Computed values

CaTiF5 [C2/c] / r2SCAN+U / volume 14.9 Å3/atom; vs measured: volume = 14.94 Å³/atom (293 K, diffraction)
MgS [R3m], Fe_Mg defect, site 3a: 0 0 0 / r2SCAN with HSE06 band edges / zero-phonon line energy E_ZPL for capture of an electron by the defect with charge +1 2.73 eV / relaxation energy E_rel (electron capture, initial charge +1) 0.48 eV / mean phonon energy of the q → q − 1 electron-capture transition with q = +1 41 meV / lower bound to the Huang-Rhys S factor for electron capture at a centre in charge state +1 11.8 / classical NMP barrier (e⁻ capture, initial charge state +1) 2.63 eV / peak photon energy emitted if electron capture by the +1 charge state is radiative 2.25 eV
CeTeCl (101) [Pnma], terminated by CeTe over Te, from the bulk band edges / r2SCAN+rVV10 / CBM depth below vacuum 4.01 eV
Sc2FeSi2 [C2/m], V_Fe^{0} defect, iron-rich environment / r²SCAN / formation energy before relaxation 1.54 eV / change in net magnetic moment 2.4 μ_B
BN [F-43m], S_N–S_N center / r²SCAN / binding energy E_b (> 0 is attractive) for S_N^{+} + S_N^{+} → (S_N–S_N)^{2+} -0.71 eV
TiV2O4 (311) [Fd-3m], terminated by V over 4 O, from the bulk band edges / r2SCAN+U / CBM depth below vacuum 2.29 eV
HfCoP [Pnma] / r²SCAN / density of states at the Fermi level with spin-orbit coupling 0.11 per eV per atom / E_coh (SOC) 5.78 eV per atom
La5Ru3Al2 (211) [I213], terminated by La over 2 La / r²SCAN / work function Φ 2.64 eV
T-YTaO4 [I41/a], self-trapped electron / r²SCAN / polaron stabilization energy 0.72 eV / level position below the CBM 1.72 eV / lattice distortion energy 1.00 eV / hopping barrier 0.32 eV
GaSbO4 (010) [Cmmm], terminated by O over GaSbO2, from the bulk band edges / r²SCAN / valence band maximum below the vacuum level 8.18 eV
wurtzite ZnO [P63mc], V_Zn–Na_Zn center / HSE (remark: a level of Na_Zn may be missing) / binding energy E_b (> 0 is attractive) for Fermi level in the middle of the gap -0.21 eV / binding energy E_b (> 0 is attractive) for Fermi level at the conduction band minimum -0.77 eV
Zn2GeSiN4 [P21], V_Zn defect, site 2a: 0.08 0 0.37 / r2SCAN with HSE06 band edges (remark: further charges may be stable) / PL band width W(300 K) for electron capture by the -1 state 0.55 eV
alpha-Li3BO3, V_Li defect, at (0.22, 0.02, 0.89), Wyckoff 4e, for the growth condition that minimizes the defect's E_f / r2SCAN with HSE06 band edges (remark: further charges may be stable) / defect formation energy at the valence band maximum (q = 0) 1.44 eV / defect formation energy at the valence band maximum (q = -1) 3.18 eV
NaZn(SO4)F (110) [C2/c], terminated by O over NaSO, from the bulk band edges / HSE / CBM depth below vacuum 2.47 eV
β-Si3N4, interstitial O diffusion, neutral charge state / RPA+ on r2SCAN's orbitals (remark: this method missed its lab check) / E_mig for diffusion along [0 0 1] 1.22 eV
AlSiS [R-3m] / r2SCAN+rVV10 / theoretical monolayer band gap 1.24 eV / theoretical E_g,dir (monolayer) 1.94 eV